Calculated properties

Al8C3N4 (R3m) by DFT-r2SCAN => E_form -0.9 eV/atom
Sr8GaV3O16 (C2/m) by r2SCAN+U => E_form -3.0 eV/atom
Nb4O5 (Cmmm) by DFT-r2SCAN => E_form -2.4 eV/atom
TaSiAs (Pnma) by DFT-r2SCAN => E_form -0.5 eV/atom
In2GaAlAs4 (R3m) by r2SCAN+rVV10 => E_form -0.4 eV/atom
δ-uranium trioxide by DFT-r2SCAN => E_form -3.2 eV/atom; vs expt.: formation enthalpy = -1209 kJ/mol (298.15 K, evaluated calorimetric data)
Li5Ta6Se12 (P-31m) by DFT-r2SCAN => E_form -1.1 eV/atom
Dy5Mo(BO3)6 (P-1) by DFT-r2SCAN => E_form -3.2 eV/atom